Na2O2 (P-62m) by r2SCAN → hydrostatic piezoelectric coefficient dh 0.0 pC/N, maximum shear-mode piezoelectric charge coefficient 4.8 pC/N, highest piezoelectric coupling k² for thickness-shear vibration 1.9 %
TlSrI3 (R-3) by r²SCAN+rVV10 → enthalpy of formation -1.42 eV atom⁻¹
BiTeI (P3m1) by r²SCAN+rVV10 → total magnetic moment per atom 0.00 μB/atom
Ti3O5 (C2/m) by r2SCAN → rms electron velocity at the Fermi level 2.63 10⁵ m/s
In3Bi2 (P-3m1) by PBEsol → ω_log 3.8 meV, λL (clean limit) 54 nm, coherence length ξ of the defect-free superconductor 350 nm, Fermi-surface variation of the superconducting energy gap Δ 31 %, product λ⟨ω²⟩ of EPC constant and mean square phonon frequency 33 meV²
RbCrI3 (C2/c) by r²SCAN+rVV10 → total magnetic moment per atom 0.00 μB/atom
Cs2PbGeBr6 (P21/m) by DD-r²SCANH with spin-orbit coupling → computed band gap 4.55 eV
Mg4P2Te (R-3m) by HSE06 → computed band gap 1.14 eV
ZrP2 (Pnma) by r²SCAN+rVV10 → mass density 5.07 g/cm^3, E_compound − E_competing phases -65 meV atom⁻¹, cohesive energy of the solid 5.47 eV atom⁻¹, density of states at the Fermi level 0.13 per eV per atom [measured: density 5.098 g/cm³ (X-ray)]
Al2Se3 (Cc) by at 0 K, r²SCAN+rVV10 → largest clamped electro-optic coefficient 2.04 pm/V, largest product of refractive index cubed and clamped Pockels coefficient 26.6 pm/V, clamped n³r/ε in the optimal direction (ε parallel to the applied field) 2.61 pm/V
alpha-UO3 (P-3m1) by r2SCAN → computed band gap 1.98 eV [measured: UO3 (P-3m1): band gap 2.26 eV (film, UV-vis spectroscopy)]
KSbO2 (Pbcm) by r²SCAN+rVV10 → mass density 4.04 g/cm^3, E_compound − E_competing phases 24 meV atom⁻¹, cohesive energy of the solid 4.03 eV atom⁻¹